Simulation summary

Q: What does PBEsol give for PtPd2Cu (P4/mmm) (remark: without LO-TO splitting)?
A: The highest zone-center phonon frequency is 235 cm⁻¹.

Q: What does LDA give for germanium dioxide (No. 141) (remark: without LO-TO splitting)?
A: The highest zone-center phonon frequency is 814 cm⁻¹.
When GeO2 (rutile-type, P42/mnm) is measured, the highest zone-centre phonon is 873 cm⁻¹ (300 K, micro-Raman spectroscopy).

Task: estimate the HSE06 result for RuPtO4 (No. 65) (remark: without LO-TO splitting).
Answer: highest zone-center phonon frequency 776 cm⁻¹

Task: estimate the MACE-MPA-0 (machine-learned potential) result for Cd2HgSe3 (No. 9) (remark: without LO-TO splitting).
Answer: highest zone-center phonon frequency 163 cm⁻¹

Task: estimate the optPBE-vdW result for aluminum monosulfide (No. 194) (at a pressure of 1.5 GPa) (remark: without LO-TO splitting).
Answer: highest zone-center phonon frequency 496 cm⁻¹

Task: estimate the PBEsol result for CsRb2At3 (No. 164) (biaxial ε_∥ = -0.5%, (0001) plane) (remark: without LO-TO splitting).
Answer: highest zone-center phonon frequency 81 cm⁻¹

Q: What does LDA give for Mg2SnTe3 (No. 71) (remark: without LO-TO splitting)?
A: The highest zone-center phonon frequency is 212 cm⁻¹.

Task: estimate the MACE-MPA-0 (machine-learned potential) result for K2SeSO5 (No. 1) (remark: without LO-TO splitting).
Answer: highest zone-center phonon frequency 1034 cm⁻¹

Q: What does r2SCAN give for Mg2Mn2SeTe3 (P-4m2) (on the lattice of Mg2Zn2SeTe3) (remark: without LO-TO splitting)?
A: The highest zone-center phonon frequency is 318 cm⁻¹.

Task: estimate the PBEsol+D3 result for zinc-blende GaAs (F-43m) (remark: without LO-TO splitting).
Answer: highest zone-center phonon frequency 273 cm⁻¹
When it is measured, the highest zone-centre phonon is 268.2 cm⁻¹ (far-infrared ellipsometry).

Task: estimate the PBEsol result for In2PAs (No. 115) (remark: without LO-TO splitting).
Answer: highest zone-center phonon frequency 310 cm⁻¹

Q: What does SevenNet-0 (machine-learned potential) give for Na4Ta3NbO12 (No. 229) (remark: without LO-TO splitting)?
A: The highest zone-center phonon frequency is 907 cm⁻¹.

Q: What does r2SCAN give for NiCu2Sn2 (No. 187) (remark: without LO-TO splitting)?
A: The highest zone-center phonon frequency is 244 cm⁻¹.

Task: estimate the HSE06 result for BaSr2Mg2O5 (C2/m) (remark: without LO-TO splitting).
Answer: highest zone-center phonon frequency 497 cm⁻¹

Q: What does HSE06 give for Y3Zn2Ga (No. 123) (remark: without LO-TO splitting)?
A: The highest zone-center phonon frequency is 161 cm⁻¹.

Task: estimate the SevenNet-l3i5 (machine-learned potential) result for RbKTl2In4Te4 (No. 12) (remark: without LO-TO splitting).
Answer: highest zone-center phonon frequency 91 cm⁻¹